Computed values

Formula, Space group, Case, Functional, Remark, Result, measured
LuBiO3, Pnma, "Sb substituting for Bi, 25% Sb", r2SCAN meta-GGA, -, computed max. energy gap near EF 3.256 eV; computed electronic gap between occupied and empty levels 3.256 eV, -
ScPt2Zn, "I-4m2, #119", "neutral Sc on the Pt site (Sc_Pt) (site 2 of 2), pure-element reservoirs, 36-atom supercell", GGA-PBEsol, -, formation energy E_f 0.69 eV, -
Ni3Cu3Sn2, Pmmm, "Co substituting for Cu (next to 2 Cu, 6 Ni and 4 Sn), 1 in 12", SOGGA, -, density of electronic states g(E) within roughly 0.4 eV on either side of the Fermi level 0.578 states/eV per atom; spin polarization near the Fermi level -3.58 %, -
ordered Na2AgP0.5Sb0.5, "Amm2, #38", "neutral missing Sb atom (v_Sb), pure-element reservoirs, 32-atom supercell", DFT-LDA, doubtful: it includes the strain energy of another functional's geometry, formation energy E_f 2.56 eV, -
Mg2Ni3In3, P63/mcm, "Ge substituting for In, 1 in 12", HSE06 hybrid DFT, doubtful: it includes the strain energy of another functional's geometry, energy of substitution 0.00 eV, -
NbFe3, "Pm-3m, #221", -, GGA-PBEsol, -, lattice parameter a 3.621 Å; mass per unit volume 9.112 g/cm³; mean nearest-neighbour distance 2.560 Å; average distance from Nb to its 12 nearest neighbors 2.560 Å, -
TiTa2Ge2 (100), "P4/mbm, #127", thickness t = 6.7 Å, GGA-PBEsol, -, E_vac − EF 4.38 eV, -
TiAu2Sn, "P4/mmm, #123", "neutral Ti on the Sn site (Ti_Sn), 32-atom supercell", r2SCAN meta-GGA, -, density of electronic states g(E) within roughly 0.4 eV on either side of the Fermi level 0.741 states/eV per atom, -
aluminum (Al), -, -, DFT-LDA, -, density of electronic states g(E) within roughly 0.4 eV on either side of the Fermi level 0.386 states/eV per atom, -
CaPt2Ga2, -, "(100)-cut slab, film thickness ~8 Å, plane indexed on the ordered lattice, Sr replacing the outermost Ca atoms", r2SCAN meta-GGA, doubtful, density of electronic states g(E) within roughly 0.2 eV on either side of the Fermi level 0.435 states/eV per atom, -
Mg3Y3PtCu2, "P-62m, #189", -, r2SCAN meta-GGA, -, V/N 21.4 Å³ per atom, -
LiScRhSb, "F-43m, #216", "neutral missing Sb atom (v_Sb), pure-element reservoirs, 64-atom supercell", GGA-PBEsol, doubtful, formation energy E_f 4.56 eV, -
ordered Zr0.5Ti0.5PdSi2, "Pm, #6", "substitutional Ge impurity at the Si site (Ge_Si) (site 4 of 4), 25% Ge doping", r2SCAN+rVV10, -, density of electronic states g(E) within roughly 0.4 eV on either side of the Fermi level 0.414 states/eV per atom, -
AlPd11Sn4, Amm2, close pair, r2SCAN meta-GGA, doubtful, pair interaction energy (negative = attractive) 0.608 eV, -
SnSb2Te4, "R-3m, #166", "substitutional Sc impurity at the Sb site (Sc_Sb), 1 of 8 replaced", DFT-LDA, doubtful: it includes the strain energy of another functional's geometry, energy of substitution -2.59 eV, -
ordered Zr2CSi0.5Sn0.5, "P-6m2, #187", "neutral missing C atom (v_C), pure-element reservoirs, 32-atom supercell", HSE06 hybrid DFT, doubtful: it includes the strain energy of another functional's geometry, formation energy E_f 3.32 eV, -
BaEr2NiO5 (100), "Immm, #71", thickness t = 3.7 Å, GGA-PBEsol, -, ionization potential (IP) 3.56 eV, -
orthorhombic magnesium silicon nitride, "Pna2_1, #33", "substitutional Y impurity at the Mg site (Y_Mg), 1 of 8 replaced", GGA-PBEsol, -, total magnetic moment per cell 0.926 Bohr magnetons, -
L12 VRh3, -, -, PET-OMAD-S (machine-learned potential), -, V/N 13.2 Å³ per atom, volume = 13.55 Å³/atom (diffraction)
Pb3Sn2S3Se2 (110), "I4mm, #107", thickness t = 8.9 Å, GGA-PBEsol, -, surface energy 0.29 J/m², -
Y4In2O, "P2_1/m, #11", "substitutional P impurity at the O site (P_O), 1 of 4 replaced", GGA-PBEsol, -, density of electronic states g(E) within roughly 0.4 eV on either side of the Fermi level 0.741 states/eV per atom, -
chalcopyrite CdGeAs2, I-42d, "Ru substituting for Cd, 1 in 10", WC, doubtful: it includes the strain energy of another functional's geometry, energy of substitution 1.44 eV, -
ScCoC2 (100), "P4/nmm, #129", thickness t = 5.0 Å, r2SCAN meta-GGA, -, mean nearest-neighbour distance 1.738 Å; height difference between the highest and lowest nuclei in the film 3.423 Å; minimum atomic pair distance r_min 1.334 Å, -
Hf3TaNi2, Fmm2, -, SevenNet-l3i5 (machine-learned potential), -, lowest optical phonon frequency at Γ (imaginary shown as negative) 66.58 cm⁻¹, -
Cr6IrRh, Pm-3, -, revTPSS, -, density of electronic states g(E) within roughly 0.4 eV on either side of the Fermi level 1.402 states/eV per atom, -
calcium thiosilicate (Ca2SiS4), "Fddd, #70", "(001) facet, thickness t = 11.2 Å", N12, -, computed bandgap energy 2.81 eV, -
ordered RbCuMnTe1.5S0.5, "C2, #5", -, GGA-PBEsol, not the ground state, maximum site-projected spin moment 4.064 Bohr magnetons; alloy formation enthalpy from the I-4m2 parent compounds RbCuMnTe2 and RbCuMnS2 14.04 meV per atom, -
Au3Sn4 (100), "C2/m, #12", thickness t = 7.5 Å, HSE06 hybrid DFT, doubtful: it includes the strain energy of another functional's geometry, surface energy 0.74 J/m², -
CoFe, "P-6m2, #187", -, WC, -, density of electronic states g(E) within roughly 0.4 eV on either side of the Fermi level 1.542 states/eV per atom; spin polarization near the Fermi level -28.65 %; maximum site-projected spin moment 2.136 Bohr magnetons, "Fe0.5Co0.5 (B2, Pm-3m): ordered moment = 3 μB (for Fe, ordered alloy, approximate value, polarised neutron diffraction)"
Y4RhNi (001), "C2/c, #15", thickness t = 5.0 Å, PET-OMat-S (machine-learned potential), -, surface energy 0.85 J/m², -
Hf3Zr3ZnBi2, "P31m, #157", "substitutional Sn impurity at the Bi site (Sn_Bi), 1 of 12 replaced", GGA-PBEsol, -, energy of substitution -0.37 eV, -
YbBi2O4I, "P4/mmm, #123", "neutral missing Bi atom (v_Bi), 32-atom supercell", HSE06 hybrid DFT, -, density of electronic states g(E) within roughly 0.4 eV on either side of the Fermi level 0.533 states/eV per atom, -